DFT results

Experiment gives NiGa (Pm-3m) a = 2.892 Å (diffraction). According to DFT-PBE, B2 NiGa in Pm-3m has a cell parameter a of 2.918 angstrom.
Experiment gives AgF (Fm-3m) a volume of 14.89 Å³/atom (diffraction). According to r2SCAN+D4, rocksalt silver(I) fluoride has an average volume per atom of 14.7 A^3/atom.
In the lab, CuWO4 (P-1) shows a formation enthalpy of -1.9088 eV/atom (298 K). At the optB86b-vdW level, triclinic copper(II) tungstate shows a ΔHf of -1.73 eV/atom.
When BeS (F-43m) is measured, a = 4.86 Å (sphalerite, powder). At the BLYP level, zincblende beryllium sulphide shows a cell parameter a of 4.929 angstrom.
In experiments on ZrZn2 (Fd-3m), the saturation moment per atom is 0.04 μB (ground state). At the rev-vdW-DF2 level, C15 ZrZn2 shows a net magnetic moment μ of 0.27 μB per atom.
At the HSEsol level, rock-salt BaTe in Fm-3m shows a computed smallest valence-to-conduction band separation at the same k-point of 2.58 eV.
At the DFT (LDA) level, Zr5Ge3 in #193 shows a ΔHf of -0.88 eV/atom.
According to LAK, CsAg5Te3 in #136 has a ΔHf of -0.40 eV/atom.
According to DFT-PBEsol, δ′-LiAl3 has a ΔHf of -0.09 eV/atom.
Experimentally, Ni2P (P-62m) has a formation enthalpy of -44 kcal/mol (298 K). At the DFT-r2SCAN level, Fe2P-type dinickel phosphide shows a ΔHf of -0.49 eV/atom.
At the r2SCAN0 level, magnesium thiogallate in #15 shows a cell parameter a of 12.806 angstrom, a lattice parameter b of 22.555 angstrom, a c-axis lattice parameter of 6.387 angstrom and an interaxial angle β of 108.49 deg.
When BaFe2Se3 (Pnma) is measured, the Debye temperature is 205 K (orthorhombic, double chains of edge-sharing FeSe4 tetrahedra, single crystal, calorimetric, heat capacity). According to MS2, BaFe2Se3 in #62 has a vL of 3.26 km s⁻¹, a transverse sound velocity of 1.82 km s⁻¹ and a Debye temperature of 204 K.
Measurements on TlInTe2 (I4/mcm) find a band gap of 0.86 eV (indirect). At the mTASK level, tetragonal thallium indium ditelluride in #140 (geometry from r2SCAN plus rVV10 nonlocal correlation) shows a computed bandgap energy of 1.47 eV.
At the vdW-DF2 level, GdFeO3-type barium zirconium sulfide shows an average volume per atom of 26.7 A^3/atom.
Measurements on LaRhO3 (Pnma) find a band gap of 1.6 eV. According to B3LYP, lanthanum rhodate in #62 (single point on the r2SCAN geometry) has a computed smallest valence-to-conduction band separation at the same k-point of 2.46 eV.
As measured, HgCl2 (Pnma) has a volume of 27.37 Å³/atom (diffraction). At the r2SCAN+rVV10 level, mercury(II) chloride in #62 shows an average volume per atom of 26.4 A^3/atom.
According to PBE0, KYbSiS4 in #4 has a ΔHf of -1.46 eV/atom.
When LiN3 (C2/m) is measured, the bulk modulus is 19.1 GPa (equation of state). At the AM05, Reuss's bound, as under hydrostatic pressure level, LiN3 in C2/m shows a B0 of 24 GPa.
In experiments on TiAu (P4/nmm), a = 3.335, c = 6.028 Å. At the DFT-HSE06 level, alpha-TiAu shows a cell parameter a of 3.272 angstrom and a c-axis lattice parameter of 6.229 angstrom.
Experimentally, RbCl (Fm-3m) has a C44 of 4.66 GPa (single crystal, 304 K). According to BEEF-vdW, B1 rubidium chloride has a C33 of 32.6 GPa, a C44 of 5.0 GPa and a C66 of 5.0 GPa.
Experimentally, SnSe2 (P-3m1) has a cohesive energy of 3.03 eV per atom (heats of formation). At the r2SCAN+rVV10 level, 1T-tin(IV) selenide shows a cohesive energy per atom of 3.40 eV/atom.
At the BEEF-vdW level, cotunnite-type strontium hydride in #62 shows a computed bandgap energy of 3.53 eV.
When BiSbTeSe2 (phase not stated) is measured, the band gap is 0.3 eV (single crystal, approximate, bulk gap of topological insulator). At the HSE06+D3 level, BiSbTeSe2 in #160 shows a computed bandgap energy of 0.52 eV.
In experiments on SrMgSnSe4 (Fdd2), a = 21.76, b = 21.858, c = 13.406 Å (293 K, diffraction, on the paper's own axes). According to DFT-PBE, SrMgSnSe4 in #43 has a cell parameter a of 22.099 angstrom, a lattice parameter b of 22.329 angstrom and a c-axis lattice parameter of 13.545 angstrom.